Calculated properties

r2SCAN+rVV10 run on RuVSe4 (P1) finished: volume = 20.1 Å³ per atom
r2SCAN+U run on Ti2La3Sr2O10 (Pm, monoclinic) finished: volume = 13.8 Å³ per atom
DFT-r2SCAN run on Al2Ca2Sr (C2/m, monoclinic) finished: volume = 34.4 Å³ per atom
DFT-r2SCAN run on Ti4AmSr2NaO12 (P-42m, tetragonal) finished: volume = 11.6 Å³ per atom
r2SCAN+rVV10 run on lanthanum monoxide (I-43m, cubic) finished: volume = 25.8 Å³ per atom
DFT-r2SCAN run on Sr5Si2As (I4/mcm, tetragonal) finished: volume = 31.6 Å³ per atom
r2SCAN+rVV10 run on NaBr2Cl6 (C2/c, monoclinic) finished: volume = 30.5 Å³ per atom
r2SCAN0 run on rock salt niobium(IV) carbide (Fm-3m, cubic) finished: volume = 11.0 Å³ per atom [measured: volume 11.16 Å³/atom (diffraction)]
DFT-r2SCAN run on CsTeF6 (R-3m, rhombohedral) finished: volume = 19.5 Å³ per atom
MS2 run on α-Sn (Fd-3m) finished: volume = 34.9 Å³ per atom [measured: volume 34.19 Å³/atom (diffraction)]
revTPSS run on KSb (P2_1/c, monoclinic) finished: volume = 38.8 Å³ per atom [measured: volume 37.95 Å³/atom (diffraction)]
r2SCAN+U run on TaRhCoO6 (P4_2nm, tetragonal) finished: volume = 10.3 Å³ per atom
r2SCAN+rVV10 run on Cs8Br4Cl3 (C2/m, monoclinic) finished: volume = 47.9 Å³ per atom
DFT-r2SCAN run on Sr5MgZn2 (I4/mcm) finished: volume = 38.6 Å³ per atom
r2SCAN+rVV10 run on Rb8Br3Cl4 (C2/m) finished: volume = 40.3 Å³ per atom
r2SCAN+rVV10 run on RuBaB (P4/nmm, tetragonal) finished: volume = 25.2 Å³ per atom